Calculated properties

Zr2TiS3H3I3 [Cm, #8] | HSE06+D3(BJ) | calculated E_gap: 1.85 eV
MnPt5 [Cmmm, #65] | HSE06 hybrid DFT | calculated E_gap: 0.00 eV
Cd2Hg2ZnS5 [R3m, #160], -1.5% isotropic strain within the (0001) plane | HSE06 hybrid DFT | calculated E_gap: 1.15 eV
Zn2CdHgS3Se [Pm, #6], +1.2% isotropic strain within the (001) plane | RS-DDH | calculated E_gap: 1.61 eV
TaNb3V4Al4 [Pmm2, #25] | DFT (PBEsol) | calculated E_gap: 0.00 eV
V4Ga2CN [P-3m1, #164] | PBEsol+DMFT | calculated E_gap: 0.00 eV
Sr4ZnCdBi4 [Cm, #8], +1.2% isotropic strain within the (001) plane | HSE06 hybrid DFT | calculated E_gap: 0.36 eV
zinc-blende CdS [F-43m], +1% uniaxial strain along [001], other dimensions held | r2SCAN50 | calculated E_gap: 4.55 eV [observed: unstrained CdS (sphalerite, F-43m): band gap 2.4 eV]
TaN [Cmcm] | HSE12 | calculated E_gap: 0.00 eV [observed: TaN (ε, hexagonal, P-62m): band gap 0 eV (a metal, no gap)]
LaCuN [P4/nmm, #129] | HSE06 hybrid DFT | calculated E_gap: 0.00 eV
Cs2CoCl6 [Fm-3m, #225] | HSE06 hybrid DFT (remark: doubtful: the cells may be in different spin or electronic states, so their differences needn't come from the stated change) | calculated E_gap: 0.00 eV
Ba2ZnTe2F2 [P-4m2, #115] | PBE0 | calculated E_gap: 3.08 eV
chalcopyrite AgGaSe2 [I-42d], +2.4% uniaxial strain along [110], other dimensions held | GW (G0W0@HSE06) | calculated E_gap: 1.64 eV [observed: unstrained AgGaSe2 (I-42d): band gap 1.83 eV]
GeSn6C [P3m1, #156] | HSE06 hybrid DFT | calculated E_gap: 0.00 eV
Y2C electride [R-3m, #166], -1.6% isotropic strain within the (0001) plane | DFT (PBEsol) | calculated E_gap: 0.00 eV [observed: unstrained Y2C (R-3m): band gap 0 eV (metallic, no gap)]
MgZn3S4 [Amm2, #38] | DD-r2SCANH | calculated E_gap: 4.21 eV [observed: Zn0.75Mg0.25S (alloy, P63mc): band gap 3.95 eV (film, 300 K, optical transmission)]
LaSc5O9 [Cm, #8], -2.4% strain applied along the [010] axis | TASK | calculated E_gap: 4.31 eV
SrCaCdI6 [P312, #149] | DFT-LDA | calculated E_gap: 2.22 eV
TiTa4Mo [C2/m, #12], -0.75% strain applied along the [100] axis | r2SCAN+D3(BJ)-ATM+SOC | calculated E_gap: 0.00 eV
LaScC [Pmmn, #59] | optB88-vdW | calculated E_gap: 0.00 eV
Sc3SiTeSe [Imm2, #44] | WC | calculated E_gap: 0.00 eV
CsGaAsH [P3m1, #156] | r2SCAN+D4 | calculated E_gap: 1.32 eV
TiHfTaGe6 [P2, #3], at 1.5 gigapascals | r2SCAN+rVV10 | calculated E_gap: 0.00 eV
SiO2 [P6322, #182], shear strain of +2.25% between the [11-20] and [1-100] directions | WC | calculated E_gap: 5.77 eV [observed: unstrained SiO2 (hexagonal, P3121): band gap 8.9 eV (direct)]
TeAsCl [P63mc, #186], +2.4% strain applied along the [1-100] axis | DD-RSH-CAM | calculated E_gap: 1.64 eV
Ra2SrCaBr8 [C2/m, #12], +1% strain applied along the [010] axis | r2SCAN meta-GGA | calculated E_gap: 4.60 eV
KNaCa2Br6 [R3, #146], lattice parameters set to KNaSr2Br6 values | r2SCAN+D3(BJ) | calculated E_gap: 5.00 eV
AgAlS2 [R-3m, #166], -1% isotropic strain within the (0001) plane | HSE06 hybrid DFT | calculated E_gap: 2.53 eV [observed: unstrained AgAlS2 (I-42d): band gap 3.13 eV (single crystal, room-temperature gap)]
La2PtGe3 [Imm2, #44], lattice parameters set to La2PtSi3 values | HISS | calculated E_gap: 0.00 eV
HfTaN [Cmmm] | r2SCAN meta-GGA | calculated E_gap: 0.00 eV
Ba2SrWO6 [R-3] | r2SCANh | calculated E_gap: 4.21 eV
CsNa2As [Fm-3m] | WC | calculated E_gap: 0.52 eV